First-principles data

We ran r²SCAN on the hexagonal NiCo3 (0001) surface (space group P63/mmc) and found that its work function is 4.93 eV. We ran r²SCAN on monoclinic Ta3Y2SmO12 (space group C2/c) and found that its static permittivity is 19.0. When the (211) surface of Mg5Hg2Ga (space group I4/mcm) is calculated with r²SCAN, the surface energy is 0.72 J/m2. We ran r²SCANh, of the electrons alone, at long wavelengths on trigonal TiNdSbO6 (space group P312) and found that its birefringence is 0.162 and its refractive index is 2.008. When YAg3In2 (space group P-3m1) is calculated with r²SCAN, the mean ε2 of the transitions between bands from 800 to 2500 nm is 38.7, the mean absorption of a small sphere in water from 700 to 1350 nm is 5.0 μm² per μm³ and the mean absorption of a small sphere in water from 400 to 700 nm is 20.5 μm² per μm³. We ran r²SCAN+rVV10 on HgZn2Te2I2 (space group P-4m2) and found that its volume is 33.5 Å³/atom. When tetragonal Al3RuMn (space group I4mm) is calculated with r²SCAN, the bulk modulus is 138 GPa. We ran r²SCAN+U on monoclinic CoGeO3 and found that its density is 5.38 g/cm³ and its energy above competing phases is 12 meV/atom. When CaZnO2 (space group Cmc21) is calculated with r²SCAN, the net moment is 0.00 μB/atom. When rhombohedral YMoB2O6 (space group R-3) is calculated with r²SCAN, Reuss's bound at 300 K, the Reuss bulk modulus at 300 K by r2SCAN is 157.7 GPa. When HfZrS6 (space group Pm) is calculated with r²SCAN+rVV10, the density is 4.64 g/cm³, the energy above competing phases is 0 meV/atom and the cohesive energy is 5.31 eV/atom. We ran r²SCAN+rVV10 on cubic NiSc (space group Pm-3m) and found that its ratio of the second-greatest to the greatest of the three principal plasma energies is 1, its share of sunlight that a flat surface absorbs is 40 % and its transmittance of daylight through a film 10 nm thick is 51 %. When LiNbO3-type TaLiO3 is calculated with r²SCAN, the density is 7.45 g/cm³, the energy above competing phases is -38 meV/atom and the cohesive energy is 6.56 eV/atom. In experiments on TaLiO3 (R3c), the density is 7.454 g/cm³ (R3c). We ran r²SCAN on SrPt4P6 (space group C2/c) and found that its energy of formation is -0.93 eV/atom. We ran r²SCAN on the triclinic Mo2MgS4 (101) surface (space group P-1) and found that its ionization energy is 4.88 eV. We ran r²SCAN on hexagonal Ge2ON2 (space group P-62m) and found that its volume is 17.1 Å³/atom. When Ge2ON2 (Cmc21) is measured, the volume is 13.68 Å³/atom (diffraction). When tetragonal ZnW2VNbTi2 (space group I4mm) is calculated with r²SCAN, the calculated band gap is 0.00 eV. When the tetragonal GaAgSiS4 (100) surface (space group I-4) is calculated with r²SCAN, the surface energy is 0.48 J/m2. We ran the Bethe-Salpeter equation (on r²SCAN's bands) on AlH2SICl2 (space group P21) (gap: G0W0) and found that its binding energy of the lowest singlet exciton by the Bethe-Salpeter equation is 1.208 eV, its height of the first bright exciton above the lowest singlet is 79 meV, its separation of the lowest singlet from the first that isn't dark is 0.000 meV and its height of the lowest singlet exciton above the lowest triplet is 303.0 meV. We ran r²SCAN+rVV10 on orthorhombic InK2RbAs2 (space group Pbcm) and found that its lattice thermal conductivity along a at 300 K by the Boltzmann equation in r2SCAN is 0.65 W/(m K), its lattice thermal conductivity along b at 300 K by the Boltzmann equation in r2SCAN is 0.77 W/(m K), its lattice thermal conductivity along c at 300 K by the Boltzmann equation in r2SCAN is 1.03 W/(m K), its free path beyond which half of the heat is carried at 300 K by the Boltzmann equation in r2SCAN is 12.3 nm, its mean lattice thermal conductivity with one isotope of each element at 300 K by the Boltzmann equation in r2SCAN is 0.82 W/(m K) and its share of the heat-carrying phonons' scattering that is by four-phonon collisions at 300 K by the Boltzmann equation in r2SCAN is 13.0 %. When the tetragonal BiNb6 (001) surface (space group P4/nmm) is calculated with r²SCAN, the work function is 4.05 eV. We ran r²SCAN+U on Ni4Nb2O9 (space group Pnna) and found that its volume is 10.6 Å³/atom. In the lab, Ni4Nb2O9 (Pbcn) shows a volume of 10.57 Å³/atom (diffraction). We ran r²SCAN on hexagonal InRe5Y3 (space group P63/mmc) and found that its bulk modulus is 178 GPa. When cubic AlNiSi (space group F-43m) (double counting: fixed, kelvin: 600, wavelength: 800) is calculated with r²SCAN+DMFT at 600 K with a fixed double counting, the paramagnet's gap in DMFT's optics is 0.0 eV and the reflectance at 800 nm by DMFT is 89 %.